K2C5O9N8 (P-1): theory against experiment

Volume
- calculated, DFT-r2SCAN: 12.78 Å³/atom
- expt.: 12.75 Å³/atom (293 K, diffraction)